Calculated properties

monoclinic NiWO4 (nickel(II) tungstate) [#13] was studied in DFT-r2SCAN, where its bulk modulus equals 175 GPa. When it is measured, the bulk modulus is 137 GPa (monoclinic wolframite, powder, high-pressure synchrotron XRD).

monoclinic AgF4OV [#14] was studied in HSE06+D3, where its net moment equals 0.0 μB per atom.

Within DFT-r2SCAN, tetragonal Ag3CuS2 [#88] is found to have a net moment of 0.0 μB per atom.

tetragonal CTiV2 [#129] was studied in DFT-PBEsol, where its net moment equals 0.0 μB per atom.

Within DFT-r2SCAN, a (10-11)-oriented surface of hexagonal N2ScTa [#194] is found to have a work function of 3.5 eV.

cubic BHf4N3 [#221] was studied in DFT-r2SCAN, where its root-mean-square Fermi velocity equals 7.67 10⁵ m/s, its plasma frequency along a equals 5.73 eV, its plasma frequency along b equals 5.73 eV and its plasma frequency along c equals 5.73 eV.

Within r2SCAN+rVV10, hexagonal Mg6NiTe2 [#189] is found to have an energy of formation of -0.4 eV per atom.

A (010)-oriented surface of orthorhombic SbSc2Sn [#63] was studied in DFT-r2SCAN, where its work function equals 4.3 eV.

orthorhombic AuKSe [#63] was studied in DFT-r2SCAN, where its volume equals 30 Å³ per atom. In experiments on it, the volume is 29.27 Å³/atom (diffraction).

Within DFT-r2SCAN, triclinic Ag2CdSe2SiTe2 [#1] is found to have a volume of 29 Å³ per atom.

Within G0W0 from r2SCAN (with r2SCAN's spin-orbit coupling added), Hg5Re2O10 [P21/c] is found to have a theoretical least direct gap by G0W0 with spin-orbit coupling of 3.15 eV and a theoretical excess of the least direct gap over the band gap by G0W0 with spin-orbit coupling of 0.25 eV.

hexagonal OPb3Zr5 [#193] was studied in the Boltzmann equation for a metal (r2SCAN, scaled by Ziman's formula, with PBEsol's spin-orbit correction), where its phonon-limited resistivity at 77 K by Ziman's formula in r2SCAN, with any correction for spin-orbit coupling equals 17.41 μΩ cm.

Within DFT-r2SCAN, monoclinic InNi2Si4Y4 [#12] is found to have a density of 5.55 g/cm³, an energy above competing phases of 3 meV/atom, a cohesive energy of 5.11 eV/atom and a states at Fermi level of 0.30 per eV per atom.

orthorhombic Ca3Mg4Sn4 [#71] was studied in r2SCAN+rVV10, where its shear modulus equals 32 GPa and its Young's modulus equals 78 GPa.

BaSrTa2O7 [Immm] was studied in DFT-r2SCAN, where its Debye mean of the sound speeds equals 3.50 km/s, its highest sound speed in any direction equals 6.89 km/s, its lowest sound speed in any direction equals 2.49 km/s, its acoustic impedance of a polycrystal equals 41.2 MRayl and its least lattice thermal conductivity at 300 K by Cahill's model equals 0.99 W/(m K).

Ag2In2SeS3 [C2] was studied in Boltzmann equation in r2SCAN+rVV10, where its share of the lattice thermal conductivity that is tunnelling between modes at 300 K by the Boltzmann equation in r2SCAN equals 22.00 %, its ratio of the best direction's lattice thermal conductivity to the worst's at 300 K by the Boltzmann equation in r2SCAN equals 1.40, its lattice thermal conductivity in its worst direction at 300 K by the Boltzmann equation in r2SCAN equals 0.45 W/(m K), its mean width of the phonons, as a share of their frequency, at 300 K by the Boltzmann equation in r2SCAN equals 4.80 % and its mean lattice thermal conductivity at 300 K by the Boltzmann equation in r2SCAN equals 0.53 W/(m K).